crystal & symmetry & system & functional & remark & result & experiment \\
\hline
YGa2AlN4 & I-4 & - & PBEsol & without LO-TO splitting & maximum zone-center phonon frequency (no LO-TO splitting) 640 cm-1 & - \\
cubic KSrHgBi & F-43m, cubic & - & r2SCAN & - & ΔHf -0.71 eV per atom & - \\
monoclinic In2O3 & C2/m, monoclinic & +3% uniaxial deformation along [100] & PBEsol & - & E_strained − E_unstrained 3.317 meV/atom; axial stress under uniaxial loading (tensile positive) 2.862 GPa & - \\
NiAs-type ScTe & P63/mmc & - & PBEsol & - & elastic stiffness coefficient c13 64.85 GPa; elastic stiffness coefficient c33 112.5 GPa; elastic stiffness coefficient c44 68.41 GPa; ν_VRH 0.275; longitudinal wave velocity of the polycrystalline aggregate 4.548 km/s; transverse wave speed cT in a polycrystalline solid 2.533 km/s & - \\
half-Heusler ZrNiGe & F-43m & -1.5% biaxial strain in the (001) plane & r2SCAN & - & E_strained − E_unstrained 7.342 meV/atom; mean biaxial stress (tension positive) -4.709 GPa & - \\
rhombohedral Mg2Pb2SnS5 & R3m, rhombohedral & +2.4% uniaxial deformation along [0001] & HSE06 & - & calculated lowest direct bandgap 1.391 eV; E_strained − E_unstrained 3.320 meV/atom; axial stress under uniaxial loading (tensile positive) 2.006 GPa & - \\
rhombohedral KTlSn2Br6 & R3, rhombohedral & - & HSE06 & - & longitudinal wave velocity of the polycrystalline aggregate 1.404 km/s; transverse wave speed cT in a polycrystalline solid 0.777 km/s; Debye temperature derived from elastic moduli 74.99 K & - \\
ScSb3Se6 & R3m & - & GW (G0W0@PBEsol) & - & calculated band gap 0.57 eV & - \\
ZrMo2NbN4 & P4/mmm & - & PBEsol & - & elastic stiffness coefficient c33 685.0 GPa; elastic stiffness coefficient c44 31.06 GPa; ν_VRH 0.375 & - \\
Al5Sb3O3 & Pmm2 & - & PBEsol & - & Debye temperature derived from elastic moduli 283.3 K & - \\
orthorhombic CuPtAl2 & Cmmm, orthorhombic & lattice fixed to that of IrPtAl2 & PBEsol & - & calculated band gap 0.00 eV & - \\
Ac4Se3STe2 & Cm & +1% uniaxial strain along [010] & PBEsol & - & lowest zone-center optical phonon frequency (negative if imaginary) 39.07 cm-1 & - \\
tetragonal Al3PAs2 & I-4m2, tetragonal & - & PET-MAD-S 1.6 (machine-learned potential) & without LO-TO splitting & maximum zone-center phonon frequency (no LO-TO splitting) 428 cm-1 & - \\
triclinic RbLi2BiBr3Cl3 & P1, triclinic & +1% biaxial strain parallel to (100) & GW (G0W0@r²SCAN) & - & calculated lowest direct bandgap 5.794 eV & - \\
monoclinic CsNaGe2F6 & Pm, monoclinic & - & r²SCAN+D3(BJ)-ATM+SOC & - & me* 0.98 mₑ & - \\
cubic MgScCuSn & F-43m, cubic & - & AM05 & - & ΔHf -0.28 eV per atom & - \\
gamma-TiAl & P4/mmm, tetragonal & -3% uniaxial deformation along [001] & HISS & - & lowest zone-center optical phonon frequency (negative if imaginary) 301.1 cm-1 & - \\
rhombohedral Pb2GeSi7 & R3m, rhombohedral & - & r2SCAN & - & atomic volume 23.9 Å3/atom & - \\
rhombohedral GaN & R3m, rhombohedral & - & PET-OMAD-S (machine-learned potential) & - & average κL at 300 K 145.4 W/m-K; κL (⊥ c, 300 K) 157.1 W/m-K; lattice thermal conductivity (κxx + κyy + κzz)/3 at 300 K with one isotope per element 185.0 W/m-K & GaN (P63mc): thermal conductivity = 2 W/(cm K), or 200 W/(m K) (single crystal, 1e+18 carriers per cm³, in the basal plane, 298 K, n-type, laser flash); GaN (phase not stated): thermal conductivity = 2.3 W/(cm K), or 230 W/(m K) (single crystal, 298 K, freestanding, 200 um thick, steady-state four-probe) \\
rhombohedral RbLaSeTe & R3m, rhombohedral & - & WC & - & calculated lowest direct bandgap 2.166 eV & - \\
tetragonal Sb4BNAs4 & I-4, tetragonal & - & PBEsol & - & ΔHf 0.26 eV per atom & - \\
Al2TaC3 & P-3m1 & - & HSE06 & - & lowest zone-center optical phonon frequency (negative if imaginary) 45.46 cm-1 & - \\
RuCuBi2O6 & R3 & - & PBEsol & not the ground state; doubtful: the cell's symmetry or starting geometry may have kept it from a lower structure & atomic volume 13.1 Å3/atom & - \\
tetragonal Ba2AuInO4 & P4/mmm, tetragonal & - & LAK & doubtful: it includes the strain energy of another functional's geometry & ΔHf -2.21 eV per atom & - \\
β-BeO & - & - & WC & - & atomic volume 7.3 Å3/atom & volume = 6.97 Å³/atom (diffraction) \\
3R beta-CuCNS & - & +1% uniaxial deformation along [11-20] & MACE-MPA-0 (machine-learned potential) & - & E_strained − E_unstrained 0.133 meV/atom; axial stress under uniaxial loading (tensile positive) 0.238 GPa & - \\
triclinic Al6AsP3Sb2 & P1, triclinic & - & LDA & - & me* 0.32 mₑ & - \\
Ba7SrO8 & P-6m2 & - & PBEsol & - & mean clamped-ion dielectric constant 4.600; average κL at 300 K 2.585 W/m-K; κL (⊥ c, 300 K) 2.320 W/m-K; κph ∥ c at 300 K 3.116 W/m-K; lattice thermal conductivity (κxx + κyy + κzz)/3 at 300 K with one isotope per element 2.589 W/m-K; directionally averaged long-wavelength refractive index 2.145 & - \\
ZnSe & - & -1.5% uniaxial deformation along [001] & LDA & doubtful & mean clamped-ion dielectric constant 7.483; directionally averaged long-wavelength refractive index 2.735 & unstrained ZnSe (F-43m): electronic permittivity = 5.9; unstrained ZnSe (cubic, F-43m): refractive index = 2.6 (single crystal, at 633 nm) \\
BaCu2GeS4 & P3121 & +1.6% biaxial strain in the (0001) plane & TASK & - & calculated lowest direct bandgap 1.874 eV & unstrained BaCu2GeS4 (P3121): band gap = 2.47 eV (powder) \\
trigonal HfZrVN3 & P3m1, trigonal & - & SCAN & not the ground state; doubtful: it includes the strain energy of another functional's geometry & ΔHf -1.67 eV per atom & - \\
MnP-type WP & - & +1.5% biaxial strain parallel to (001) & r2SCAN & - & lowest zone-center optical phonon frequency (negative if imaginary) 122.8 cm-1 & - \\